formula; symmetry; functional; bulk modulus [GPa]; measured
RbClO2; Cmcm, #63; r²SCAN; 20; -
CrNb2O6; C2/c; r2SCAN+U; 114; -
Rh3PdB2; Pm, #6; r²SCAN; 233; -
CaZrO3; R-3; r²SCAN; 138; CaZrO3 (Pnma): bulk modulus = 154 GPa (high-pressure diffraction)
Sr2Cu3AuGe4; P-4m2, #115; r²SCAN; 80; -
Nb2V3Ni; P63/mmc; r²SCAN; 203; -
Ba3CaPt2O9; P-3m1, #164; r²SCAN; 134; -
Cd3Tl2Sb3; C2/m, #12; r2SCAN+rVV10; 43; -